First-principles data

formula & space group & case & theory & remark & result & measured \\
\hline
geikielite (MgO$_3$Ti) & - & on the lattice of MgGeO3 & LDA & doubtful & harmonic mean of the directional hole effective masses 2.291 m_e & - \\
half-Heusler NiSbSc & F$\bar{4}$3m, #216 & at 7.5 GPa & LDA (VWN) & - & harmonic mean of the directional hole effective masses 0.374 m_e & - \\
Zn2STe & P-4m2 & +3.6% biaxial strain in the (001) plane & LDA & - & harmonic mean of the directional hole effective masses 0.222 m_e; strain-induced change in total energy 14.63 meV per atom; average in-plane stress (σ$_{xx}$ + σ$_{yy}$)/2 (tensile > 0) 2.761 GPa & - \\
Na$_2$Te & Fm$\bar{3}$m, #225 & -2.4% biaxial strain in the (001) plane, other dimensions held & PBE & - & harmonic mean of the directional hole effective masses 0.639 m_e; strain-induced change in total energy 5.604 meV per atom; average in-plane stress (σ$_{xx}$ + σ$_{yy}$)/2 (tensile > 0) -1.191 GPa & - \\
sphalerite TeZn & - & at 1.5 GPa & GLLB-SC & - & harmonic mean of the directional hole effective masses 0.217 m_e & TeZn (zinc blende, F-43m) at ambient pressure: hole mass = 0.6 m_e (single value) \\
Ca2PCl & R-3m & - & WC & - & harmonic mean of the directional hole effective masses 0.697 m_e & - \\
AlN$_2$Sc & R$\bar{3}$m, #166 & +1.6% biaxial strain in the (0001) plane, other dimensions held & GLLB-SC & - & harmonic mean of the directional hole effective masses 0.530 m_e & - \\
rutile O$_2$Sn & P4$_2$/mnm, #136 & +3% biaxial strain in the (001) plane, other dimensions held & PBEsol & - & harmonic mean of the directional hole effective masses 1.484 m_e; strain-induced change in total energy 23.19 meV per atom; average in-plane stress (σ$_{xx}$ + σ$_{yy}$)/2 (tensile > 0) 9.646 GPa & - \\
Pb$_2$SSe & P3m1, #156 & - & PW91 & - & harmonic mean of the directional hole effective masses 0.262 m_e & - \\
Li8SeS3 & Pm-3m & - & r2SCAN+rVV10 & - & harmonic mean of the directional hole effective masses 0.698 m_e & - \\
tetragonal PtS & - & -2.25% uniaxial strain along [001], other dimensions held & PBEsol & doubtful & harmonic mean of the directional hole effective masses 0.300 m_e & - \\
AgCNO & R3m, #160 & on the lattice of NaNCO & LDA & - & harmonic mean of the directional hole effective masses 1.009 m_e & - \\
rorisite (CaFCl) & P4/nmm & +3% biaxial strain in the (001) plane, other dimensions held & optB88-vdW & doubtful & harmonic mean of the directional hole effective masses 1.758 m_e & - \\
CaO$_4$W & I4$_1$/amd, #141 & - & PBE & - & harmonic mean of the directional hole effective masses 6.007 m_e & - \\
CaI$_2$ & Pnnm, #58 & - & PBEsol & - & harmonic mean of the directional hole effective masses 0.633 m_e; modulus of rigidity (Hill average) 8.44 GPa; VRH-averaged elastic modulus E 21.96 GPa; longitudinal wave speed c$_L$ in a polycrystal 2.699 km/s; transverse sound velocity v$_t$ of the polycrystalline aggregate 1.438 km/s & - \\
rock-salt CaO & - & +0.8% uniaxial strain along [111] & LDA & - & harmonic mean of the directional hole effective masses 0.817 m_e & - \\
rock-salt CsF & Fm$\bar{3}$m, #225 & at 3 GPa & PBEsol & - & harmonic mean of the directional hole effective masses 1.540 m_e; modulus of rigidity (Hill average) 12.35 GPa; VRH-averaged elastic modulus E 33.65 GPa; C$_{11}$ 82.72 GPa; C$_{12}$ 19.97 GPa & CsF (NaCl structure, Fm-3m) at ambient pressure: shear modulus = 9.61 GPa (polycrystal, 298 K, Voigt-Reuss-Hill average of single-crystal constants, from single-crystal elastic constants), Young's modulus = 25.41 GPa (polycrystal, 298 K, Voigt-Reuss-Hill average of single-crystal constants, from single-crystal elastic constants), C11 = 44.06 GPa; CsF (rocksalt, Fm-3m) at ambient pressure: C12 = 15.4 GPa \\
N$_2$NaTa & R$\bar{3}$m, #166 & -2.4% biaxial strain in the (11-20) plane & GLLB-SC & - & harmonic mean of the directional hole effective masses 0.421 m_e & - \\
MgO & Fm-3m & - & PBEsol & - & harmonic mean of the directional hole effective masses 0.840 m_e; modulus of rigidity (Hill average) 127.6 GPa; VRH-averaged elastic modulus E 302.9 GPa; C$_{11}$ 300.2 GPa; C$_{12}$ 91.72 GPa & shear modulus = 131 GPa, Young's modulus = 320 GPa (cubic), C11 = 296 GPa (periclase, single crystal), C12 = 95.08 GPa (NaCl type, single crystal, 298 K) \\
Cu$_2$O & Pn$\bar{3}$m, #224 & -0.5% biaxial strain in the (001) plane & SCAN & - & harmonic mean of the directional hole effective masses 0.430 m_e; strain-induced change in total energy 0.043 meV per atom; average in-plane stress (σ$_{xx}$ + σ$_{yy}$)/2 (tensile > 0) -0.090 GPa & unstrained Cu2O (Pn-3m): hole mass = 0.58 m_e (cyclotron resonance) \\
cristobalite-type BO$_4$P & - & - & r2SCAN & doubtful & harmonic mean of the directional hole effective masses 3.624 m_e & - \\
CuAu-ordered GaInP$_2$ & P$\bar{4}$m2, #115 & +1% biaxial strain in the (001) plane & LDA & - & harmonic mean of the directional hole effective masses 0.155 m_e; strain-induced change in total energy 1.600 meV per atom; average in-plane stress (σ$_{xx}$ + σ$_{yy}$)/2 (tensile > 0) 1.128 GPa & - \\
rock-salt FRb & Fm$\bar{3}$m, #225 & at 2 GPa & LDA & - & harmonic mean of the directional hole effective masses 1.998 m_e & - \\
GaAlSb2 & P-4m2 & +1.2% biaxial strain in the (001) plane & PBE+D3 & - & harmonic mean of the directional hole effective masses 0.068 m_e; strain-induced change in total energy 2.183 meV per atom; average in-plane stress (σ$_{xx}$ + σ$_{yy}$)/2 (tensile > 0) 0.938 GPa & - \\